Simulation summary

r2SCAN meta-GGA gives Au2InGaO4 (C2/m) (-3% uniaxial strain along [001]) a strain energy of 6.609 meV atom⁻¹ and a uniaxial stress (tension positive) of -5.268 GPa.
SevenNet-l3i5 (machine-learned potential) gives SrTiN$_{2}$ (P$\bar{6}$m2, no. 187) a wavenumber of the lowest-lying optical phonon at the Brillouin zone centre (negative if imaginary) of -579.6 cm-1.
r2SCAN meta-GGA gives NbMo3N4 (P-6m2) (-1% biaxial strain in the (10-10) plane) an average volume per atom of 10.1 Å^3/atom.
GGA-PBE predicts that a nanosheet of LiSbSe$_{2}$ (+2% equibiaxial in-plane strain) has an EA of 4.77 eV.
DFT-LDA gives Cu$_{2}$InGaO$_{4}$ (Imm2, no. 44) (remark: doubtful) a reciprocal of the direction-averaged inverse hole effective mass of 2.949 m₀.
WC predicts that LaFeO$_{3}$ (R$\bar{3}$c, no. 167) (treated as non-magnetic) (remark: doubtful: it includes the strain energy of another functional's geometry) has an energy relative to the ferromagnetically initialized state of 376.6 meV per Fe atom.
PBE0@PBE gives BaSrZr$_{2}$O$_{6}$ (Amm2, no. 38) (under uniaxial strain of +1.5% in the [010] direction, other dimensions fixed) a computed minimum direct energy gap of 6.164 eV.
GFN1-xTB (tight binding) gives HfTi$_{3}$O$_{8}$ (C222, no. 21) ((010) plane strained biaxially by +3%) a computed minimum direct energy gap of 1.598 eV.
HSE06@PBE predicts that BAlAsSb (R3m, no. 160) has a computed band-gap energy of 1.31 eV.
Measurements on LiBF4 (P3121) find a volume of 12.67 Å³/atom (200 K, diffraction). r2SCAN meta-GGA predicts that LiBF$_{4}$ (Cmcm, no. 63) has an average volume per atom of 10.3 Å^3/atom.
r2SCAN meta-GGA predicts that Zr$_{3}$Si$_{3}$N$_{8}$ (P$\bar{6}$, no. 174) has an average high-frequency dielectric constant of 5.515, a n$_{∞}$ (orientational average) of 2.348 and an optical birefringence (extraordinary minus ordinary) of 0.074.
WC gives a nanosheet of VNbS$_{4}$ a D(E) averaged from about 0.2 eV below to about 0.2 eV above E$_{F}$ of 0.580 states/eV per atom, a spin polarization ratio near the Fermi energy of -28.01 % and a maximum atom-resolved spin moment of 0.860 μB.